Simulation summary

- A15 V$_3$Sn (No. 223): r²SCAN+rVV10 volume 14.9 Å³/atom [experiment: volume = 15.44 Å³/atom (diffraction)]
- YScCSe (No. 186): PET-OMAD-S (machine-learned potential) volume 17.7 Å³/atom
- CaCrRh$_2$ (No. 123), at 3 GPa: PBEsol volume 15.5 Å³/atom
- Ga$_2$Al$_2$NAs$_3$ (No. 115): LDA volume 19.2 Å³/atom
- HBr phase III, +2.4% biaxial strain in the (001) plane: r²SCAN+D3(BJ) (remark: doubtful) volume 22.6 Å³/atom [experiment: unstrained HBr (Cmc21): volume = 23.36 Å³/atom (diffraction)]
- CsTlCu$_2$Br$_4$ (No. 23): r²SCAN volume 34.8 Å³/atom
- Cs$_2$CdClI$_3$ (No. 71): rSCAN volume 44.1 Å³/atom
- C$_{28}$H$_{16}$N$_2$ (No. 15), at 4.5 GPa: LDA volume 7.9 Å³/atom [experiment: C28H16N2 (C2/c) at ambient pressure: volume = 10.38 Å³/atom (190 K, diffraction)]
- NiTa$_2$O$_6$ (No. 136): PBEsol volume 11.2 Å³/atom [experiment: volume = 11.33 Å³/atom (diffraction)]
- Sc2Ti6N (Fm-3m), +3% uniaxial strain along [001]: r²SCAN volume 17.0 Å³/atom
- In4SiS3 (P2/c): r²SCAN+D4 volume 21.8 Å³/atom
- ScSeF (No. 59): HSE06+D3 volume 20.8 Å³/atom
- Al4N2AsSb (Pmm2), -1% biaxial strain in the (100) plane: PBEsol (remark: doubtful: the k-mesh, or the interpolation on it, may be too coarse) volume 16.2 Å³/atom
- Zn8SSe7 (P3m1): PBEsol volume 21.9 Å³/atom
- AgCuHgGeSe$_4$ (No. 40), +2.4% uniaxial strain along [100]: r²SCAN volume 25.2 Å³/atom
- Sr$_2$RhAl (No. 160): r²SCAN volume 33.3 Å³/atom
- C$_{10}$H$_{18}$Br$_2$N$_4$S$_2$Sn (No. 2), at 0.5 GPa: rVV10 volume 10.8 Å³/atom [experiment: C10H18Br2N4S2Sn (P-1) at ambient pressure: volume = 11.75 Å³/atom (293 K, diffraction)]
- MoCo$_3$Si$_2$ (No. 123): SevenNet-l3i5 (machine-learned potential) volume 11.6 Å³/atom
- 1T-VSe$_2$: r²SCAN+D3(BJ) volume 20.3 Å³/atom
- Ni$_2$Cu$_3$Ag$_3$Al$_2$ (No. 6): EAM (force field) volume 14.5 Å³/atom
- Ge$_5$S$_2$Se$_2$Te (No. 12): r²SCAN volume 22.7 Å³/atom
- hexagonal β-CuCNS, -4.5% uniaxial strain along [11-20]: HSE06 volume 17.6 Å³/atom [experiment: unstrained CuCNS (Pbca): volume = 16.53 Å³/atom (diffraction)]
- ZrIrGa$_5$ (No. 123): r²SCAN volume 17.0 Å³/atom
- MgZn4S3Te2 (R3m): PET-OMat-S (machine-learned potential) volume 24.5 Å³/atom
- Pt$_2$PbSi$_2$ (No. 194): BEEF-vdW volume 19.9 Å³/atom
- CrRu2Rh6 (C2/m), +2.4% biaxial strain in the (001) plane: HSE06 volume 13.6 Å³/atom
- Au$_2$InBi$_3$ (No. 123): PET-OMAD-S (machine-learned potential) volume 24.7 Å³/atom
- hexagonal-diamond Ge, +4.5% biaxial strain in the (11-20) plane: PET-OMAD-S (machine-learned potential) volume 24.4 Å³/atom [experiment: unstrained Ge (Fd-3m): volume = 22.63 Å³/atom (diffraction)]
- V$_3$Ag (No. 221), at 7.5 GPa: r²SCAN volume 13.8 Å³/atom
- BeIn2SiN4 (I-42m): MS1 volume 11.7 Å³/atom
- HfZrPtS$_3$Se$_3$ (No. 8): rev-vdW-DF2 volume 22.2 Å³/atom
- BaFe$_2$Sb$_4$O$_{14}$ (No. 15): PBEsol volume 14.4 Å³/atom